Calculated properties

compound; symmetry; system; method; result; measured
Zn4Se2TeS; I-42m; (100) surface, 11.4 Å film; WC; electron affinity 3.95 eV; -
ilmenite-type magnesium metagermanate; R-3, No. 148; -; SevenNet-l3i5 (machine-learned potential); volume 10.1 Å³ per atom; volume = 9.67 Å³/atom (diffraction)